Calculated properties

compound & space group & system & functional & remark & net magnetic moment [μB per atom] & expt. \\
\hline
D019 Fe₃Sn & P6₃/mmc & - & HISS & - & 2.21 & net moment = 1.7 μB/atom (at 2 K, by SQUID magnetometry, on a single crystal) \\
CrFe2Pd2 & I4/mmm & - & hybrid DFT (HSE06) & - & 2.03 & - \\
orthorhombic intermetallic CoNiAgIr & Pmm2 & with the lattice vectors of CoNiAgCu & PBEsol+SOC & - & 0.63 & - \\
tetragonal BaCuFeO₅Y & P4mm & -1% [001] uniaxial strain & DFT (PBEsol) & not the ground state & 0.48 & - \\
D03 Mn3Ga & Fm-3m & - & HSE12s & not the ground state & 3.28 & Mn3Ga (cubic D0_3, Fm-3m): saturation moment per atom = 0.133 μB (film, 300 K, on V-buffered MgO, possible atomic disorder) \\
tetragonal cobalt chromium sulfide (Co₂CrS₄) & P4̄2m & - & N12-SX & - & 0.57 & - \\
monoclinic CaFeOS & P2₁ & ε_biax = -2.4% in the (100) plane & DFT (LDA) & - & 0.00 & - \\
tetragonal intermetallic TiAu₂ & I4/mmm & ε_biax = +1.2% in the (100) plane & r2SCAN+D3(BJ) & - & 0.19 & - \\